Crystal & Symmetry & Case & Method & Remark & Result & measured \\
\hline
NbS4W & P-6m2 & at the lattice parameters of WVS4 & PBE+D3(BJ) & - & mean distance to the nearest neighbour 2.417 Å; mean distance from the Nb site to its 6 nearest neighbours 2.431 Å & - \\
C3Hf3NTi & R3m & biaxial ε_∥ = +0.5%, (0001) plane & DFT (PBEsol) & - & lattice constant a 3.212 Å; lattice constant c 31.09 Å; density 11.36 g/cm³; mean distance to the nearest neighbour 2.240 Å; shortest distance from N to its first shell of neighbours 2.246 Å; longest distance from N to its first shell of neighbours 2.261 Å & - \\
Cd3MgS6Zn2 & P3m1 & biaxial ε_∥ = -1%, (0001) plane & PET-OMat-S+D3(BJ) (machine-learned potential) & - & volume 22.4 Å³/atom & - \\
GeSi5C6 & P3m1 & - & PBE0@PBE & - & calculated smallest direct gap 4.771 eV & - \\
GaInO3 & R3c & - & HSEsol & - & calculated band gap 3.03 eV & GaInO3 (β-Ga2O3 type, C2/m): band gap 3.3 eV (approximate) \\
Ge2Si2TaTi & F222 & ε_[100] = -1.5%, uniaxial & PET-OMat-S (machine-learned potential) & - & energy relative to the unstrained cell 2.746 meV/atom; uniaxial stress, positive in tension -3.910 GPa & - \\
Ag2CdGeSe4 & I-42m & - & DFT (PBE) & - & volume 27.3 Å³/atom & - \\
Cd4ClIP6 & C2 & biaxial ε_∥ = -1.6%, (010) plane & DFT (PBE) & - & hole mass (harmonic mean over directions) 0.483 m_e; energy relative to the unstrained cell 3.083 meV/atom; mean in-plane stress, positive in tension -1.159 GPa & - \\
rutile hafnium dioxide & - & - & DFT (r2SCAN) & - & volume 12.6 Å³/atom & HfO2 (P21/c): volume 11.53 Å³/atom (diffraction) \\
RuTl2 & I41/amd & - & PET-OMat-S (machine-learned potential) & without LO-TO splitting & highest zone-center phonon 192 cm-1 & - \\
Li3Zr2Ir3B & R3m & - & DFT (PBEsol) & - & lattice constant a 5.685 Å; lattice constant c 13.27 Å; density 10.60 g/cm³; mean distance to the nearest neighbour 2.223 Å & - \\
AlCo2Mo & Fm-3m & ε = +3% along [001], all other strain components zero & DFT (r2SCAN) & - & magnetic moment 0.74 μB/atom & - \\
Mn2Bi2Pb4O13 & Imm2 & - & PBE+U & - & volume 14.6 Å³/atom & - \\
WRu2Al & Fm-3m & - & optB88-vdW & - & density of states within about 0.2 eV of the Fermi level 1.042 states/eV per atom; mean Fermi velocity 2.422 10⁵ m/s & - \\
GeO3Sn & Pm-3m & - & DFT (PBEsol) & - & shear modulus (Hill average) 78.05 GPa; Young's modulus (Hill average) 203.3 GPa; elastic constant C11 321.4 GPa; elastic constant C12 96.39 GPa; elastic constant C44 60.89 GPa & - \\
beta-divanadium nitride & - & ε_[11-20] = -1%, uniaxial & PET-OMAD-S (machine-learned potential) & - & energy relative to the unstrained cell 1.044 meV/atom; uniaxial stress, positive in tension -3.188 GPa & - \\